Computed values

Formula; Symmetry; System; Functional; Result; lab value
cubic Yb6Ni3Al7O24; I-43d, No. 220; -; r2SCAN+U; energy of formation -3.0 eV per atom; -
Mn2ZnAs2; Cm; -; r2SCAN+rVV10; net moment 0.0 μB per atom; -
cubic KBaBi; F-43m, No. 216; -; r²SCAN; net moment 0.0 μB per atom; -
tetragonal Sr2MnTaO6; I4/m, No. 87; -; r²SCAN; "largest atomic moment 3.22 μB; magnetisation 0.00 T; lead of parallel spins over the best other order -9 meV per magnetic atom"; -
orthorhombic HgVO3; Pnma, No. 62; -; r2SCAN+U; net moment 0.0 μB per atom; -
C11b NbSi2; I4/mmm; -; r²SCAN; energy of formation -0.4 eV per atom; NbSi2 (P6222): formation enthalpy -161 kJ/mol (give or take 0.017, at 298 K)
La2CuTiO6; P21/c; -; r2SCAN+U; "density 6.54 g/cm³; energy above competing phases 12 meV/atom"; -
HgSi2O4Cl2; R-3m; -; r2SCAN+rVV10; "shear modulus 14 GPa; Young's modulus 37 GPa"; -
orthorhombic MnWI5; Ama2, No. 40; -; r2SCAN+U+rVV10; "largest atomic moment 4.49 μB; magnetisation 0.00 T; lead of parallel spins over the best other order -107 meV per magnetic atom"; -
orthorhombic ZrTi2BeN; Cmcm, No. 63; -; r²SCAN; net moment 0.0 μB per atom; -
monoclinic KNaNi2O4; C2/m, No. 12; start: r²SCAN; spin-polarised G0W0@r2SCAN; margin from the conduction edge up to the lowest empty d level by G0W0 from r2SCAN 0.00 eV; -
tetragonal ordered Na0.5Li0.5F; I41/amd, No. 141; -; r²SCAN; "density 2.77 g/cm³; energy above competing phases 47 meV/atom; cohesive energy 4.12 eV/atom"; -
orthorhombic BiSeI; Pnma, No. 62; -; rev-vdW-DF2; energy of formation -0.4 eV per atom; formation enthalpy -103 kJ/mol (at 298 K, by electromotive force measurements)
orthorhombic Li2FeBr4; Cmmm, No. 65; -; PBEsol+DMFT at 600 K; magnetic ions' share of the states at the poorer edge of that gap 92 %; -
Rb2NaGdF6; I4/m; -; r²SCAN; volume 18 Å³ per atom; -
tetragonal K4AsI; I41/amd, No. 141; -; HSE06; theoretical least direct gap 0.90 eV; -
Sc2(SO4)3; R-3c; -; r²SCAN; volume 15 Å³ per atom; volume 14.46 Å³/atom (diffraction)
V7O15; C2/m; -; r2SCAN+U; energy of formation -2.3 eV per atom; -
LuOBr; P4/nmm; -; r2SCAN+rVV10; bulk modulus 43 GPa; -
orthorhombic Ti2TaCo6Ge3; Immm, No. 71; -; r²SCAN; "largest atomic moment 1.28 μB; magnetisation 0.54 T; size of the spin polarisation at Fermi level 100 %; lead of parallel spins over the best other order 141 meV per magnetic atom"; -
tetragonal Mg7O6(OH)2; I4/mmm, No. 139; -; r²SCAN; "density 3.31 g/cm³; energy above competing phases 90 meV/atom; cohesive energy 4.87 eV/atom"; -
LiV2O5; P21/m; -; r2SCAN+U; volume 11 Å³ per atom; LiV2O5 (Cmcm): volume 12.53 Å³/atom (diffraction)
orthorhombic Li7ONTe; Ima2, No. 46; -; r²SCAN; energy of formation -1.1 eV per atom; -
KScIr2O6; C2/m; -; HSE06; theoretical least direct gap 1.36 eV; -
orthorhombic BeCO3; Pma2, No. 28; -; r²SCAN; net moment 0.0 μB per atom; -
tetragonal CsLaRhH5; P4/nmm, No. 129; -; HSE06; theoretical band gap 0.3 eV; -
trigonal GeAs4Te7; P-3m1, No. 164; -; rev-vdW-DF2; volume 28 Å³ per atom; -
chalcopyrite CuBSe2; I-42d, No. 122; -; r2SCAN+rVV10; energy of formation -0.2 eV per atom; -
Mg7Zr3As4Se6; R-3m; -; r2SCAN+rVV10; "density 4.94 g/cm³; energy above competing phases 21 meV/atom; cohesive energy 4.29 eV/atom; states at Fermi level 0.13 per eV per atom"; -
rhombohedral Li3RhGe; R3m, No. 160; -; GGA-PBEsol; volume 14 Å³ per atom; -
orthorhombic KSrCl3; Pnma, No. 62; -; HSE06; theoretical band gap 6.7 eV; -
cubic MnFe4Si3; Im-3m, No. 229; -; GGA-PBE; "density 7.06 g/cm³; energy above competing phases -19 meV/atom; cohesive energy 5.10 eV/atom; states at Fermi level 0.34 per eV per atom"; -